First-principles data

compound, space group, system, measured, method, remark, result
fcc cobalt, -, -, "C12 160 GPa (298 K), C44 92 GPa (298 K), Poisson's ratio 0.337 (β (fcc), 298 K); Co (P63/mmc): longitudinal speed of sound 5.73 km/s (polycrystal), transverse speed of sound 3000 m/s, or 3 km/s; Co (cubic close-packed (fcc), nanocrystalline, Fm-3m): ordered moment 1.8 μB (film, 21.6 nm, for Co, 300 K, SQUID magnetometry)", PBEsol, -, elastic constant C12 201.8 GPa; elastic constant C44 167.9 GPa; largest spin moment on one atom 1.585 μB; Poisson's ratio (Hill average) 0.295; longitudinal speed of sound in a polycrystal 6.556 km/s; transverse speed of sound in a polycrystal 3.537 km/s
NaLiMn2S4, Pm, -, -, PBEsol, -, magnetic moment 1.00 μB per atom
GeSi3Sn2, "Imm2, no. 44", -1% isotropic strain within the (001) plane, -, r²SCAN, -, longest distance from Sn to its first shell of neighbours 2.742 Å; strain normal to the (001) plane 0.816 %
AlLa5O9, "P3m1, no. 156", -, -, PBE, doubtful, hole mass (harmonic mean over directions) 8.210 m_e
Ba2ZrPbO6, Fm-3m, -, -, r²SCAN, -, electron effective mass 0.37 electron masses
ordered Ta0.5Nb0.5N, "P-3m1, no. 164", -, -, PET-OMAD-S (machine-learned potential), -, bulk modulus 305 GPa
Na3As-type sodium antimonide, -, +2.4% isotropic strain within the (11-20) plane, -, revPBE, without LO-TO splitting, highest zone-center phonon 183 cm⁻¹
Cs2CuF6, "Fm-3m, no. 225", -1.5% isotropic strain within the (001) plane, -, PBEsol, -, density 4.276 g/cm³; mean distance to the nearest neighbour 2.119 Å
HfNbTi2Si4, Pmmm, at 5 GPa, -, PET-OMAD-S (machine-learned potential), -, volume 14.8 Å³ per atom
Cd3MgSe3Te, "P3m1, no. 156", [11-20] axis strained uniaxially by +1%, -, GLLB-SC, -, hole mass (harmonic mean over directions) 0.461 m_e
NbSi4W, "Amm2, no. 38", -, -, r²SCAN, -, density of states within about 0.2 eV of the Fermi level 0.532 states/eV per atom
O5TaV, "Pm, no. 6", under 5 GPa pressure, O5TaV (Pnma) at ambient pressure: volume 16.19 Å³/atom (diffraction), PET-OMAD-S (machine-learned potential), -, volume 11.7 Å³ per atom
BaSrTi2O6 (BST50), "R3m, no. 160", -, -, r²SCAN, -, volume 12.5 Å³ per atom
ordered InSe0.75S0.25, "P3m1, no. 156", "P3m1 site ordering, fraction of unlike pairs = 0%", -, PET-MAD-S 1.6+D3(BJ) (machine-learned potential), -, formation energy -0.69 eV per atom
AgFe, "R-3m, no. 166", -0.8% isotropic strain within the (10-10) plane, -, LDA, -, magnetic moment 1.37 μB per atom
GaS, P63mc, +1.12% shear strain between [1-100] and [11-20], "unstrained GaS (phase not stated): smallest direct gap 3.05 eV (single crystal, 77 K)", HSE06@PBE, -, calculated smallest direct gap 2.508 eV